- Zr₅CuBi₃ (11-20) surface (P6₃/mcm): r²SCAN+rVV10 vacuum work function 4.0 eV
- orthorhombic MoO₃: r²SCAN+rVV10 calculated bandgap 2.3 eV [observed: band gap = 3.2 eV (orthorhombic alpha-MoO3)]
- CaHf(BO3)2 (R-3): the study of doping limits (r²SCAN, against HSE06's band edges) depth of the n-type pinning level below the bottom of the conduction band 1.54 eV, Fermi-level limit for hole doping, measured upward from the top of the valence band 1.43 eV
- La2Ir2O7 (Fd-3m): PBEsol net magnetization 0.0 μB per atom
- rock-salt ZrB (Fm-3m): r2SCAN bulk modulus B_0 163 GPa
- La₆CoO₁₂ (R-3), element: Co: PBEsol+U+V (U and V by linear response) largest atomic magnetic moment from PBEsol+U+V 2.39 μB
- ordered Ga₀.₈₇₅Al₀.₁₂₅As (F-43m): QSGW calculated bandgap 1.9 eV
- kesterite Cu₂ZnGeS₄ (I-4): r²SCAN+rVV10 rigidity modulus 37 GPa, modulus of elasticity in tension 98 GPa
- B2 YIn (Pm-3m), (211) surface: r2SCAN surface energy σ 1.0 J/m^2
- HgTi(BO₃)₂ (R-3): r2SCAN density 5.83 g/cc, formation energy with respect to competing phases 23 meV per atom, cohesive energy E_c 5.81 eV atom⁻¹
- Ge₂OsSi₂₁O₄₈ (P1): HSE06 calculated bandgap 2.9 eV
- TaFeB (P-62m): r2SCAN bulk modulus B_0 263 GPa